DFT results

crystal, symmetry, method, heat of formation [eV per atom], experimental value
ThSb2, No. 129, r²SCAN+rVV10, -0.93, -
BaCaSb, No. 139, PBE, -0.96, -
Ag5Ga5Te6S4, C222, r²SCAN+rVV10, -0.39, -
Th2O2Te, I4/mmm, r2SCAN, -2.89, -
TiSnF6, No. 148, r²SCAN+rVV10, -3.20, -
Th3O4NF, Imm2, HSE06, -3.66, -
CaDySi2, Pmmn, r2SCAN, -0.75, -
LaYAl2O6, R32, r2SCAN, -3.60, -
Na2MgSb4O12, No. 148, r2SCAN, -1.83, -
PdHgCd2, No. 225, r2SCAN, -0.17, -
BiBr3, No. 12, HSE06+D3, -0.76, "BiBr3 (P21/c): formation enthalpy = -276 kJ/mol, or -0.715 eV/atom (298 K)"
δ-AuSn, No. 194, PBE, -0.18, "formation enthalpy = -30.5 kJ/mol, or -0.158 eV per atom (at 273 K, by metal solution calorimetry)"